Simulation summary

| Formula | Symmetry | Functional | Result | observed |
|---|---|---|---|---|
| sodium nickel oxide (NaNi3O6) | C2/m, monoclinic | HSE | maximum absolute site-projected moment within Ni spheres 0.86 Bohr magnetons; maximum absolute site-projected moment within O spheres 0.11 Bohr magnetons | - |
| iron gallium oxide (FeGa2O4) | I4_1/amd, tetragonal | r2SCAN+U | effective mass of holes in the a–b plane 3.7 m₀; mh* (∥ c) 4.3 m₀ | - |
| Ag2AuSiSe4 | I-42m, tetragonal | r2SCAN+rVV10 | formation energy from the elements -0.17 eV per atom | - |
| thallium scandium indium bromide (Tl2ScInBr6) | R-3, rhombohedral | r2SCAN+SOC | spin splitting of the valence band 0.00 meV; spin-splitting parameter α of the valence band 0.00 eV Å; CB spin splitting 0.00 meV; CB spin-splitting coefficient α 0.00 eV Å | - |
| cubic AlN | F-43m, cubic | r²SCAN | bulk modulus 210 GPa | AlN (wurtzite, P63mc): bulk modulus = 208 GPa (powder, high-pressure XRD) |
| intermetallic Y5AuZn2 | I4/mcm, tetragonal | r²SCAN | (ρλ)_max (worst transport axis) 37.4 ×10⁻¹⁶ Ω m² | - |
| intermetallic ScHfIrPt | F-43m, cubic | r²SCAN | formation energy from the elements -1.09 eV per atom | - |
| Gd2Y2CBr5 | C2/m, monoclinic | r2SCAN+rVV10 | volume per atom 26.1 Å³ per atom | - |
| C26H34N4O10 | P-1, triclinic | HSE | theoretical energy gap 4.06 eV | - |
| C5H10N7NaO2 | P-1, triclinic | r2SCAN+rVV10 | electron effective mass me* at 6° to [10−1] 7.8 m₀; electron effective mass me* at 14° to [111] 8.4 m₀; electron effective mass me* at 20° to [1−11] 32 m₀ | - |
| sodium silver neptunium selenide (NaAgNpSe3) | Cmcm, orthorhombic | r2SCAN+rVV10 | volume per atom 25.0 Å³ per atom | - |
| intermetallic Pt3CuBe2 | P4/mmm, tetragonal | r²SCAN | 5d orbital population per Pt atom (occupied states) 9.0; Pt 5d-band center vs. EF (occupied states) -3.89 eV; 3d orbital population per Cu atom (occupied states) 9.7; Cu 3d-band center vs. EF (occupied states) -2.37 eV | - |
| intermetallic LaZr4Zn5 | P4/mmm, tetragonal | r²SCAN | average interband ε₂ between 800 and 2500 nm 33 | - |
| CsIrP | P4/nmm | r2SCAN+rVV10 | N(EF) with SOC 0.35 per eV per atom | - |
| intermetallic Sc3Pt2CuIn3 | P-62m, hexagonal | r²SCAN | N(EF) with SOC 0.34 per eV per atom | - |
| intermetallic Zr3Fe8Ga | P3m1, trigonal | r²SCAN | (ρλ)_max (worst transport axis) 29.0 ×10⁻¹⁶ Ω m²; degree of spin polarization of the current 46 % | - |
| manganese palladium arsenide (MnPd7As2) | I4/mmm, tetragonal | r²SCAN | modulus of the arsenic nuclear quadrupole coupling e²Qq/h 11.0 MHz; highest zero-field quadrupole resonance frequency of the As nuclei 5.52 MHz | - |
| lithium cadmium gold oxide (Li3Cd2AuO6) | C2/m, monoclinic | r²SCAN | formation energy from the elements -1.25 eV per atom | - |
| pyrite-type MnSe2 | - | r²SCAN | 3d orbital population per Mn atom (occupied states) 5.3; occupied Mn 3d band centre relative to the VBM -3.34 eV; 4p orbital population per Se atom (occupied states) 4.6; occupied Se 4p band centre relative to the VBM -3.78 eV | - |
| C3H8MgN2O6 | P2_12_12_1, orthorhombic | r2SCAN+rVV10 | formation energy from the elements -0.96 eV per atom | - |
| Dy2BiO2 | I4/mmm | r²SCAN | position of the reflectivity dip 500 nm; reflectivity at the dip wavelength 9 % | - |
| Y2Au3ZnAl4 | P-4m2 | r²SCAN | 4d orbital population per Y atom (occupied states) 2.1; Y 4d-band center vs. EF (occupied states) -2.21 eV; 5d orbital population per Au atom (occupied states) 9.5; Au 5d-band center vs. EF (occupied states) -5.71 eV; 3d orbital population per Zn atom (occupied states) 9.9; Zn 3d-band center vs. EF (occupied states) -7.65 eV | - |
| Ta2WSeS5 | Cm | r2SCAN+rVV10 | L* value 59; colour parameter a* 0.00; colour coordinate b* -10; CIELAB chroma C* 10 | - |
| strontium calcium gallium germanide (Sr2CaGa2Ge2) | Immm, orthorhombic | r²SCAN | density of states at the Fermi level 0.27 per eV per atom | - |